First-principles data

According to rVV10, GeS2Se2Zr (space group P-3m1, no. 164) has an average volume per atom of 23.5 A^3/atom.
At the r2SCAN level, Ca2GaIrRuSi (space group Pmm2, no. 25) shows an average volume per atom of 20.6 A^3/atom.
According to rVV10, Se3TeVW (space group P3m1, no. 156) has an average volume per atom of 22.5 A^3/atom.
At the PBEsol level, In3Al4P3As4 (space group R3m) shows an average volume per atom of 23.9 A^3/atom.
At the LDA level, CCaLa2Sn (space group P4/mmm, no. 123) shows an average volume per atom of 25.6 A^3/atom.
According to AM05, Cs4AuCuAs2 (space group C2/m) has an average volume per atom of 35.5 A^3/atom.
According to r2SCAN+D3(BJ), Sb2Se2Te (space group R3m, no. 160) has an average volume per atom of 28.8 A^3/atom. Experiment gives Sb2Se2Te (R3m) a volume of 28.79 Å³/atom (diffraction).
According to PBEsol, Cu4Hg2SiGeS8 (space group Pm) (-1% uniaxial strain along [100]) has an average volume per atom of 19.0 A^3/atom.
According to r2SCAN, Cl5CuFr2 (space group P4/mmm, no. 123) has an average volume per atom of 34.6 A^3/atom.
At the PBEsol+D3(BJ) level, ordered Ga0.5Al0.5P (space group Cm, no. 8) shows an average volume per atom of 20.1 A^3/atom.
At the r2SCAN+rVV10 level, GeRhSc (space group P-62m, no. 189) shows an average volume per atom of 16.4 A^3/atom.
According to r2SCAN, MgPb2S4Sn (space group P2/m, no. 10) (-1.2% uniaxial strain along [100]) has an average volume per atom of 23.8 A^3/atom.
At the r2SCAN level, GaIn2Na3O6 (space group P-31m, no. 162) (+2% uniaxial strain along [0001]) shows an average volume per atom of 12.1 A^3/atom.
According to PBEsol, AuSiSr (space group P-6m2, no. 187) has an average volume per atom of 23.9 A^3/atom.
At the LDA level, InN4Sc2Y (space group P4mm, no. 99) shows an average volume per atom of 12.0 A^3/atom.
At the MACE-MPA-0 (machine-learned potential) level, cristobalite-type NOP (space group I212121, no. 24) shows an average volume per atom of 13.2 A^3/atom.
At the PBEsol level, AlNb2MoW2 (space group C2/m) shows an average volume per atom of 16.0 A^3/atom.
At the SevenNet-l3i5 (machine-learned potential) level, diindium trioxide (space group P63/mmc, no. 194) (at 2 GPa) shows an average volume per atom of 13.8 A^3/atom. Measurements on In2O3 (R-3c) at ambient pressure find a volume of 12.61 Å³/atom (diffraction).
According to PET-MAD-S 1.6 (machine-learned potential), Au2CaSnS3Te (space group Cm) has an average volume per atom of 26.8 A^3/atom.
According to HSE06, AuLaP2Zn (space group P3m1, no. 156) has an average volume per atom of 20.8 A^3/atom.
According to SevenNet-l3i5 (machine-learned potential), CuLa2P2Pt (space group P-6m2, no. 187) has an average volume per atom of 20.8 A^3/atom.
At the PBEsol level, HfN4VZr2 (space group P3m1, no. 156) shows an average volume per atom of 10.9 A^3/atom.
According to HSE06+D3(BJ), S2Se4SnZr2 (space group C2, no. 5) has an average volume per atom of 23.6 A^3/atom.
According to PBEsol, C3GeSi4 (space group I-42m, no. 121) (+1.6% uniaxial strain along [001]) has an average volume per atom of 12.6 A^3/atom.